With SevenNet-0 (machine-learned potential), we obtain for LaMnCo2 [R-3m] a lowest zone-center optical phonon frequency (negative if imaginary) of 49.35 1/cm.

With HSE06+D3, we obtain for oxygen [#136] (at 3 GPa) a maximum site-projected spin moment of 0.830 μ_B.

Calculations on Zn2GaAl [C2/m] (at 12 GPa) with MACE-MPA-0 (machine-learned potential) yield a V/N of 14.4 Å³/atom.

Calculations on V4Rh4Ga2BiSb [#82] (on the lattice of Nb4Rh4Ga2BiSb) with r²SCAN+rVV10 yield a calculated smallest valence-to-conduction band gap at the same k-point of 0.484 eV.

With rVV10, we obtain for InGa3P3As [#160] a V/N of 23.2 Å³/atom.

With LDA, we obtain for Ca3Al [#123] (on the lattice of Ca3Mg) (remark: doubtful) a density of states within about 0.2 eV of the Fermi energy of 1.404 states/eV per atom.

Calculations on Co2RhNi3Mg6 [#71] (-1% biaxial strain in the (001) plane) with r2SCAN yield a density of states within about 0.4 eV of the Fermi energy of 0.622 states/eV per atom, an E_strained − E_unstrained of 1.987 meV atom⁻¹ and an avg. in-plane stress (+ = tension) of -2.413 GPa.

With PBEsol, we obtain for In6AlN7 [#119] a G_VRH of 58.50 GPa, a Young's modulus E in the Hill approximation of 154.5 GPa, a C11 of 241.5 GPa, a C12 of 67.38 GPa, a C13 of 122.4 GPa and a C33 of 183.6 GPa.

With r2SCAN, we obtain for Rb2AsCl5 [#107] a formation energy per atom of -1.56 eV atom⁻¹.

With PBEsol+DMFT, we obtain for Ta5Mo3 [#229] a calculated band-gap energy of 0.00 eV.

Calculations on Ba5Bi2OTe [P4/mmm] with MACE-MPA-0 (machine-learned potential) (remark: without LO-TO splitting) yield a top zone-centre optical mode of 155 1/cm.

Calculations on IrGa2 [Fm-3m] with LDA yield a compression modulus of 163 GPa.

Calculations on Ca2PtAu3 [#166] with r2SCAN yield a mass density of 11.76 g/cm^3, a mean nearest-neighbour (NN) spacing of 2.939 angstrom, an a-axis lattice constant of 5.558 angstrom, a length of lattice vector c of 13.72 angstrom and a ⟨d_NN⟩ (Au site, 6-fold coordination) of 2.784 angstrom.

With r2SCAN, we obtain for bct indium (+3% biaxial strain in the (100) plane, other dimensions held) (remark: doubtful) an E_strained − E_unstrained of 13.25 meV atom⁻¹.

With PET-MAD-S 1.6 (machine-learned potential), we obtain for MgLa2Zn3Al4 [#115] a C44 of 52.40 GPa, a Poisson's ratio from the Hill-averaged bulk and shear moduli of 0.262, a longitudinal sound velocity v_l (polycrystalline) of 4.906 km/s, a transverse wave speed c_T in a polycrystalline solid of 2.785 km/s and a θ_D^el of 336.8 K.

Calculations on Mg3NiO4 [#221] (+3% uniaxial strain along [110]) with LDA yield a magnetization M of 0.00 Bohr magnetons per atom.

With PBEsol, we obtain for CaLaAuCu [P3m1] (on the lattice of CaLaIrCu) an ab-plane ρ × λ of 14.16 10⁻¹⁶ Ω m² and a ρ × λ parallel to the c axis of 19.67 10⁻¹⁶ Ω m².

Calculations on Cs2SnCl2I2 [#139] with HISS+SOC yield a lowest zone-center optical phonon frequency (negative if imaginary) of -100.5 1/cm.

With HSE06, we obtain for thallium hexafluoroantimonate [#148] a C13 of 5.66 GPa, a C33 of 17.18 GPa, a C44 of 4.27 GPa, a Poisson's ratio from the Hill-averaged bulk and shear moduli of 0.286, a longitudinal sound velocity v_l (polycrystalline) of 1.833 km/s and a transverse wave speed c_T in a polycrystalline solid of 1.003 km/s.

Calculations on LuCo2Ge2 [#139] (+3% uniaxial strain along [001]) with MS-B86bl yield a density of states within about 0.2 eV of the Fermi energy of 0.364 states/eV per atom.

Calculations on LaTiN2 [P4/mmm] with HSEsol+SOC yield a calculated band-gap energy of 0.00 eV.

With HSE12s, we obtain for Co3Ag2Cu3 [P3m1] (remark: doubtful: the cell isn't fully relaxed) a magnetization M of 0.77 Bohr magnetons per atom.

With HSE06, we obtain for Sc2InYN4 [#99] a formation energy per atom of -1.43 eV atom⁻¹.

With PBEsol, we obtain for Mg3Hg2Te5 [R3m] a V/N of 33.8 Å³/atom.

Calculations on W7Ru [#12] with PBEsol yield a θ_D^el of 372.7 K.

With Tersoff (force field), we obtain for 2H-SiC [P63mc] (+1% uniaxial strain along [11-20]) a V/N of 10.2 Å³/atom. When unstrained SiC (P63mc) is measured, the volume is 10.34 Å³/atom (diffraction).

Calculations on Al7P2As3Sb2 [R3m] (+3% biaxial strain in the (10-10) plane) with r²SCAN+D3(BJ) yield a calculated smallest valence-to-conduction band gap at the same k-point of 0.589 eV.

With PBEsol, we obtain for Ga4PAs2Sb [R3m] a formation energy per atom of -0.25 eV atom⁻¹.

With MGGAC, we obtain for KIrSe2 [R3m] a CBM effective mass of 0.40 m0.

Calculations on hawleyite (cadmium sulfide) (+3% shear strain between [110] and [001]) with HSE06 yield a calculated band-gap energy of 1.84 eV. When unstrained CdS (sphalerite, F-43m) is measured, the band gap is 2.42 eV (298 K).

With PBEsol, we obtain for MgCd3S2Se2 [#160] (at 6 GPa) (remark: without LO-TO splitting) a top zone-centre optical mode of 362 1/cm.

Calculations on IrCd2 [Fm-3m] (on the lattice of IrIn2) with LDA yield a density of states within about 0.2 eV of the Fermi energy of 0.413 states/eV per atom and a mean Fermi speed of 6.203 10⁵ m/s.